{"formula": "CaFeSi2O6", "sg": "C2/c, no. 15", "xc": "PBEsol", "bulk modulus K [GPa]": 118, "measured": "bulk modulus = 118 GPa (single crystal, single-crystal X-ray P-V data to 9.97 GPa)"}